Simulation summary

In the lab, RuS2 (Pa-3) shows a = 5.58 Å (pyrite) and a density of 6.14 g/cm³ (C2 type). r2SCAN+D3(BJ) gives pyrite-type RuS2 (Pa-3) (started as pyrite) a lattice constant a of 5.608 Å, a density of 6.223 g/cm³, a mean distance to the nearest neighbour of 2.235 Å and a shortest distance from Ru to another atom of 2.350 Å.
LDA predicts that SnSiC2 (P3m1) has a hole mass (harmonic mean over directions) of 0.542 m_e.
HSE06@PBE predicts that In5AlN6 (R3) (-3.6% biaxial (0001) strain at constant perpendicular cell length) has a computed smallest direct gap of 1.269 eV.
As measured, HfTiO4 (orthorhombic alpha-PbO2 type, disordered, Pbcn) has a formation enthalpy of -2034 kJ/mol (powder, 298 K, oxide-melt solution calorimetry with tabulated oxide enthalpies). MACE-MPA-0 (machine-learned potential) predicts that HfTiO4 (Pmn21) has an energy of formation of -3.41 eV per atom.
r2SCAN predicts that Zr2SnHfO8 (I-42m) (remark: without LO-TO splitting) has a top optical phonon of 722 cm⁻¹.
PBEsol+D3(BJ) gives AgCuPdSn (R3m) (at 6 GPa) a density of states within about 0.2 eV of the Fermi level of 0.326 states/eV per atom.
rev-vdW-DF2 gives GeReSe4 (P3m1) (at 0.5 GPa) a net moment of 0.12 μB per atom.
PBEsol gives WMoO6 (Pmm2) a computed band gap of 0.19 eV.
r2SCAN gives Pb2ZrTiO6 (Pmm2) a longest distance from Zr to its first shell of neighbours of 2.332 Å.
MACE-MPA-0 (machine-learned potential) predicts that KScHf2O6 (P4/mmm) has a lowest optical phonon at the zone centre (negative if imaginary) of -313.6 cm⁻¹.
PBE+D3(BJ) gives AlBAs2 (P-3m1) a density of states within about 0.2 eV of the Fermi level of 0.337 states/eV per atom.
PBE+rVV10L predicts that SnHf3Ge4 (P-43m) has a computed band gap of 0.00 eV.